Computed values

Q: What does PBEsol ΔSCF, scaled to measurement give for Ba2SiS4 [Pnma]?
A: The estimated lowest 4f→5d absorption energy of Ce³⁺ is 3.21 eV.